Calculated properties

compound	symmetry	system	method	remark	result	measured
orthorhombic lithium thiogallate	-	-	HSE06 hybrid DFT	-	formation energy -1.16 eV/atom	-
ReLa₂O₅N	Pc	-	r2SCAN meta-GGA	-	magnetic moment 0.00 μB/atom	-
copper hydroxyfluoride	Cc	-	r²SCAN+rVV10	-	magnetic moment 0.00 μB/atom	-
K2Po	Fm-3m	-	r²SCAN+rVV10	-	density 3.34 g/cm³; energy above competing phases 5 meV/atom; cohesive energy 2.49 eV/atom	-
Mn₃F₈	P2₁/c	transition: Curie	r²SCAN+U+rVV10 fit to orders, Monte Carlo	-	Curie temperature by the fit to orders 58 K	-
SnRh₂Li₂	R3̄m	-	the learned potential PET-MAD, at its own relaxed structure and not DFT's	-	volume in a learned potential, at its own relaxed structure 14.58 Å³ per atom; formation energy in a learned potential, at its own relaxed structures -0.375 eV per atom; energy above rivals in a learned potential, at its own relaxed structures 107 meV per atom	-
Zn₂Fe₂NaAs₃	P2/c	-	r2SCAN meta-GGA	-	magnetic moment 0.00 μB/atom	-
Al₂Ti₅C₃ MAX phase	-	-	r2SCAN meta-GGA	-	formation energy -0.85 eV/atom	-
K2NbCl6	P4/mnc	-	r²SCAN+rVV10	the magnetic order is undecided	largest atomic moment 0.63 μB; magnetisation 0.05 T; lead of parallel spins over the best other order 0.0 meV per magnetic atom	-
K3Ag3P2	R-3m	-	HSEsol	-	formation energy -0.35 eV/atom	-
Ta₂CN	P6₃/mmc	-	r2SCAN meta-GGA	-	magnetic moment 0.00 μB/atom	-
Co₂BaO₄	Ama2	-	r²SCAN+U	-	calculated least direct gap 1.55 eV	-
HfSrN₂	P4/nmm	-	DFT (PBE)	-	magnetic moment 0.00 μB/atom	-
manganese telluride	P3̄m1	-	r²SCAN+rVV10	-	volume 29.9 Å³/atom	MnTe (P63/mmc): volume = 25.20 Å³/atom (diffraction)
RuReO4	I41md	-	DFT (PBEsol)	-	formation energy -1.32 eV/atom	-
Be₂LiRb₃F₈	P3̄m1	-	an optimally tuned hybrid (PBE-based, with a spin-orbit correction)	-	calculated excess of the least direct gap over the band gap, by the optimally tuned hybrid 0.15 eV	-
SnMg₂P₂Te	P3	-	r²SCANh	-	calculated band gap 1.39 eV	-
cubic cesium manganese fluoride	-	-	r2SCAN meta-GGA	-	formation energy -2.98 eV/atom	-
LiNaTe	P6₃mc	-	r²SCAN+rVV10	-	formation energy -1.13 eV/atom	-
Mg₂CrP₂O₈	P2₁/c	-	r²SCAN+U	-	volume 13.1 Å³/atom	-
BiPtK₂As	Amm2	-	r2SCAN meta-GGA	-	formation energy -0.52 eV/atom	-
Ba₃As₂S₈	P3̄m1	-	r²SCAN+rVV10	-	magnetic moment 0.00 μB/atom	-
orthorhombic lithium gallium selenide	-	-	r2SCAN meta-GGA	-	formation energy -1.06 eV/atom	-
Pu₂Cs₂O₇	I4/mmm	-	r2SCAN meta-GGA	-	density 6.83 g/cm³; energy above competing phases 161 meV/atom; cohesive energy 4.95 eV/atom; states at Fermi level 0.34 per eV per atom	-